DFT results

## orthorhombic Sb5 V4 [Pmma]
r2SCAN+rVV10 results
largest atom-resolved magnetic moment: 2.15 Bohr magnetons
net magnetization: 0.00 T
abs((N_↑ − N_↓)/(N_↑ + N_↓)) at EF: 0.00 %
ferromagnetic stabilization energy relative to the lowest competing magnetic order: -193.3 meV per magnetic atom

## tetragonal O2 V1 [P4₂nm]
r2SCAN meta-GGA results
mean atomic volume: 9.8 Å^3/atom
measured: O2 V1 (P21/c): volume = 9.84 Å³/atom (diffraction)

## LaCdBiO [P4/nmm]
r2SCAN meta-GGA results
modulus of rigidity: 30 GPa
Young's modulus (Y): 76 GPa

## monoclinic B1 Ba2 Cu1 O5 [C2/m]
r2SCAN meta-GGA results
mean atomic volume: 16.4 Å^3/atom

## LiAgFeNbO5 [Cmc21]
HSE06 hybrid DFT results
theoretical energy band gap: 2.81 eV

## (112) tetragonal Mn1 O1 surface [I4̄m2]
r2SCAN meta-GGA results
IP: 4.15 eV

## tetragonal Mn2 O6 Zr1 [P4₂/mnm]
r2SCAN meta-GGA results
net spin moment: 0.00 μB per atom

## rhombohedral In2 Pt6 Y1 [R3m]
r2SCAN meta-GGA results
mean atomic volume: 19.2 Å^3/atom

## orthorhombic Rh1 Sb1 Sc2 [Cmcm]
r2SCAN meta-GGA results
mass density: 6.13 g cm⁻³
energy of cohesion: 4.85 eV/atom
total density of states (TDOS) at EF: 0.463 per eV per atom

## orthorhombic Fe1 O2 Rb1 [Pna2₁], transition: Néel
r2SCAN+U fit to orders results
Néel temperature in the mean-field approximation from a fit to the energies of magnetic configurations: 1329 K
Weiss temperature θ from a fit to spin-configuration energies: -1410 K
magnon bandwidth W from a fit to the energies of magnetic configurations: 136 meV
spin-wave velocity (total-energy mapping): 43.3 km/s

## ZrNi2 [Fd-3m], (211) surface, no spin
r2SCAN meta-GGA results
remark: perhaps lowered by a distortion
γ_surf: 2.13 J/m²

## triclinic Cu1 O6 V2 Zn1 [P1̄]
r2SCAN+U results
mass density: 4.47 g cm⁻³
energy relative to competing phases: 25 meV/atom

## Ba3B2 [I4/mmm]
r2SCAN meta-GGA results
net spin moment: 0.00 μB per atom

## orthorhombic Au1 Cl1 Te2 [Cmcm]
r2SCAN+rVV10 results
formation energy: -0.35 eV/atom

## tetragonal Ge2 Mn2 Nd1 [I4/mmm]
r2SCAN meta-GGA results
bulk modulus K: 82 GPa

## tetragonal B2 Mn1 Mo1 Nb1 [P4/mbm]
r2SCAN meta-GGA results
mass density: 7.89 g cm⁻³
energy relative to competing phases: 13 meV/atom
energy of cohesion: 6.11 eV/atom
total density of states (TDOS) at EF: 0.30 per eV per atom